compound  space group  system  functional  remark  result  experimental value
ordered CuAl0.5Ga0.5S0.5Te1.5  P1, No. 1  -  r2SCAN meta-GGA  -  calculated density 5.327 g cm⁻³; ⟨dNN⟩ 2.413 angstrom; lattice constant a 5.855 angstrom; b-axis length 5.859 angstrom; c-axis length 7.095 angstrom; average nearest-neighbor distance around Al (CN = 4) 2.548 angstrom  -
silicon carbide  P-6m2, No. 187  at 1 GPa  rev-vdW-DF2  -  volume 13.4 Å³ per atom  SiC (R3m) at ambient pressure: volume 10.33 Å³/atom (diffraction)
Cl6PoRb2  I4/m, No. 87  -  HSE06 hybrid DFT  without LO-TO splitting  highest optical phonon frequency at Γ 289 cm-1  -
Ag2SSe3SiZn  Cm, No. 8  -  r2SCAN meta-GGA  -  mean bond length between the Zn site and its 4 nearest neighbours 2.457 angstrom  -
ordered ZnHf0.5Ti0.5N2  P2/m, No. 10  -  r2SCAN meta-GGA  -  volume 10.5 Å³ per atom  -
Ti5MoN6  P-3m1  -  AM05  doubtful: it includes the strain energy of another functional's geometry  formation energy -1.79 eV atom⁻¹  -
Ga4N3As  P3m1  -  GFN1-xTB (tight binding)  without LO-TO splitting  highest optical phonon frequency at Γ 460 cm-1  -
HgInNiRh  F-43m, No. 216  -  DFT (PBEsol)  -  calculated band gap Eg 0.00 eV  -
AgCuZn  I4mm, No. 107  -  HSE06 hybrid DFT  without LO-TO splitting  highest optical phonon frequency at Γ 177 cm-1  -
CsLiO2Pd  C2/m, No. 12  -  mBEEF  doubtful  directionally averaged hole effective mass (harmonic mean) 2.372 m0  -
BaBiNiO6  P312, No. 149  -  DFT (PBEsol)  -  near-Fermi-level density of states (DOS, window half-width ≈ 0.2 eV) 0.924 states/eV per atom; spin polarisation near the Fermi level -78.33 %; GH 22.28 GPa; Young's modulus (Voigt–Reuss–Hill average) 61.57 GPa; elastic modulus C11 143.7 GPa; elastic modulus C12 109.6 GPa  -
α-strontium disilicide  -  -  PET-OMAD-S (machine-learned potential)  -  bulk modulus B0 58 GPa  bulk modulus 50.3 GPa (SrSi2 type)